When the c-elemental silicon (111) surface (15.8 Å film, hydrogen-capped) is calculated with DFT-PBE, the ionization energy is 4.75 eV.
When a sheet of GeSe is calculated with DFT-r2SCAN, the ionization energy is 4.17 eV.
We ran PBE+D3 on the (100) surface of Ag2InGaSe4 (I-4) (12.0 Å film) and found that its ionization energy is 5.50 eV.
We ran DFT-HSE06 on the rutile titania (001) surface (P4₂/mnm, #136) (7.4 Å film) and found that its ionization energy is 6.65 eV. When it is measured, the ionisation energy is 7.57 eV (single crystal, (001) face, UPS work function plus XPS valence-band edge).
We ran PBEsol+D3(BJ) on a two-dimensional (2D) nanosheet of BiSbTe₃ (R3m, #160) (1 layer) and found that its ionization energy is 5.07 eV.
We ran PW91 on the SnGeO₄ (010) surface (Cmmm, #65) (9.8 Å film) and found that its ionization energy is 7.08 eV.
When the BaAlSiH (11-20) surface (P3m1, #156) (10.8 Å film) is calculated with HSE03, the ionization energy is 3.89 eV.
When the Sc₃Al₂N₅ (100) surface (C2/m, #12) (13.2 Å film) is calculated with DFT-PBE, the ionization energy is 3.73 eV.
When the wurtzite magnesium telluride (11-20) surface (P6₃mc, #186) (11.4 Å film) is calculated with HSE06@PBE, the ionization energy is 6.33 eV.
We ran HSE06@PBE on the β-NaFeO2-type zinc germanium dinitride (100) surface (11.0 Å film) and found that its ionization energy is 6.46 eV.
When the wurtzite gallium(III) arsenide (10-10) surface (P6₃mc, #186) (3.4 Å film) is calculated with HSE06@PBE, the ionization energy is 5.66 eV. As measured, GaAs (F-43m) has an ionisation energy of 5.4 eV (clean surface prepared in UHV, approximate).
When the (110) surface of AlScGaN3 (I4mm) (4.3 Å film) is calculated with DFT-PBEsol, the ionization energy is 4.17 eV.
When the (11-20) surface of In2AlAsSb2 (P3m1) (9.0 Å film) is calculated with DFT-r2SCAN, the ionization energy is 5.02 eV.
When the alpha-quartz germanium oxide (0001) surface (5.8 Å film) is calculated with DFT-PBE, the ionization energy is 8.16 eV.
We ran DFT (LDA) on the A-type yttrium(III) oxide (0001) surface (P-3m1, #164) (5.8 Å film) and found that its ionization energy is 6.72 eV.
We ran DFT-PBEsol on the (10-10) surface of α-quartz SiO2 (P3221) (11.4 Å film) and found that its ionization energy is 7.41 eV. Experimentally, SiO2 (amorphous) has an ionisation energy of 9.4 eV.
When the hexagonal-diamond germanium (10-11) surface (7.7 Å film, hydrogen-capped) is calculated with DFT-r2SCAN, the ionization energy is 4.64 eV.
When the GeSi₃O₈ (100) surface (Cmmm, #65) (9.1 Å film) is calculated with PBEsol+D3(BJ), the ionization energy is 7.72 eV.
When the MgZnSe₂ (11-20) surface (R3m, #160) (8.2 Å film) is calculated with DFT-PBEsol, the ionization energy is 5.99 eV.
When the hexagonal GdH₃O₃ (0001) surface (7.2 Å film) is calculated with DFT-PBE, the ionization energy is 5.33 eV.
When a (110)-oriented surface of potassium bismuth disulfide (KBiS₂) (P4/mmm, #123) (17.8 Å film) is calculated with HSE03 (remark: doubtful: the step to a band edge, which was taken from another method's bands, may not hold here), the ionization energy is 4.53 eV.
We ran DFT-PBEsol on the CdInAlO₄ (11-20) surface (R3m, #160) (5.0 Å film) and found that its ionization energy is 5.53 eV.
When the (100) surface of GaAl4Sb5 (Imm2) (4.4 Å film) is calculated with DFT-PBEsol, the ionization energy is 5.09 eV.
When a two-dimensional (2D) nanosheet of zirconium(IV) sulfide (ZrS₂) is calculated with DFT-r2SCAN, the ionization energy is 6.64 eV.
When the (100) surface of GeSi5 (I-4m2) (5.8 Å film, hydrogen-capped) is calculated with HSE06@PBE, the ionization energy is 5.19 eV.
When a (001)-oriented surface of vanadium difluoride (VF₂) (P4₂/mnm, #136) (4.9 Å film) is calculated with LDA+U, the ionization energy is 2.88 eV.
We ran PBE+D3(BJ) on a slab model of the (110) surface of muriate of potash (KCl) (about 8 Å thick, with Na for the outermost K) and found that its ionization energy is 5.85 eV.
When the (100) surface of orthorhombic Bi2Se3 (Pnma) (5.8 Å film) is calculated with DFT-PBE, the ionization energy is 5.51 eV.
We ran DFT (LDA) on the InAl₂P₃ (100) surface (Imm2, #44) (5.9 Å film) and found that its ionization energy is 5.64 eV.
We ran DFT-PBEsol on the (001) surface of α-cristobalite-like CO2 (P41212) (7.0 Å film) and found that its ionization energy is 9.09 eV.
We ran DFT-PBE on O_C in a sheet of carbon (C) (1 in 32) and found that its ionization energy is 3.93 eV.
We ran DFT-PBEsol on the Zn₂SSe (010) surface (Cm, #8) (9.7 Å film) and found that its ionization energy is 5.82 eV.